First-principles data

| crystal | space group | system | theory | volume [Å³ per atom] | expt. |
|---|---|---|---|---|---|
| InGa3Se4 | P3m1 | - | PBE+D3(BJ) | 25.6 | - |
| NaAsSe2 | R-3m | - | DFT-r2SCAN | 23.0 | NaAsSe2 (Pc): volume 25.47 Å³/atom (100 K, diffraction) |
| MgZn2O3 | P6_3mc | +1.6% strain applied along the [1-100] axis | rigid-ion Morse (force field) | 11.8 | - |
| PtAs2 | Pa-3 | - | DFT-PBE | 18.6 | volume 17.71 Å³/atom (diffraction) |
| LiPtF6 | R-3 | (0001) plane strained biaxially by +1.5% | rSCAN | 11.9 | - |
| InGaPAs | P3m1 | -2% strain applied along the [0001] axis | PET-MAD-S 1.6 (machine-learned potential) | 24.0 | - |
| HgZnS2 | P3m1 | (0001) plane strained biaxially by -1% | PET-OMat-S (machine-learned potential) | 23.1 | - |
| ReAl6 | Cmcm | - | DFT-PBEsol | 16.1 | - |
| CoCuInAl | P4mm | - | DFT-PBE | 14.4 | - |
| ZrC | P63/mmc | - | SCAN | 15.4 | ZrC (Fm-3m): volume 12.98 Å³/atom (298 K, diffraction) |
| LiPt4Au2Cd | Pmmm | +1.2% biaxial strain in the (001) plane | PET-MAD-S 1.6 (machine-learned potential) | 16.1 | - |
| Sr2SnTiO6 | Fm-3m | at 15 GPa | rigid-ion Morse (force field) | 11.8 | - |
| rubidium cadmium chloride (RbCdCl3) | P6_3mc | - | DFT-PBEsol | 28.3 | RbCdCl3 (Pnma): volume 26.90 Å³/atom (diffraction) |
| SnGeSi6O16 | C2 | (010) plane strained biaxially by +2% | rigid-ion Morse (force field) | 15.5 | - |
| TaNbCN | P-6 | - | DFT-PBE | 11.9 | - |
| SrAl2HfO6 | I-42m | - | DFT (LDA) | 9.8 | - |
| Hf3Ni2Si3 | Cmcm | (100) plane strained biaxially by +2.4% | DFT-PBEsol | 15.3 | unstrained Hf3Ni2Si3 (Cmcm): volume 15.35 Å³/atom (diffraction) |
| Cs2WTlF6 | Fm-3m | - | PET-MAD-S 1.6 (machine-learned potential) | 20.6 | - |
| Ba3Ti2SnO9 | Pmm2 | - | vdW-DF2 | 14.7 | - |
| Ba2SrTi3O9 | Cmmm | at 8 GPa | CHGNet 0.3.0 (machine-learned potential) | 12.3 | - |
| Ta2WCo9 | R3m | -0.75% strain applied along the [11-20] axis | PET-OMat-S (machine-learned potential) | 11.8 | - |
| indium(III) nitride (InN) | - | - | CHGNet 0.3.0 (machine-learned potential) | 16.1 | volume 15.39 Å³/atom (diffraction) |
| tetragonal rutile vanadium dioxide | - | +2.4% strain applied along the [001] axis | SevenNet-0 (machine-learned potential) | 10.3 | unstrained VO2 (P42/mnm): volume 9.77 Å³/atom (diffraction) |
| Ag3AuCu2Sn2 | Amm2 | at 20 GPa | LAK | 16.0 | - |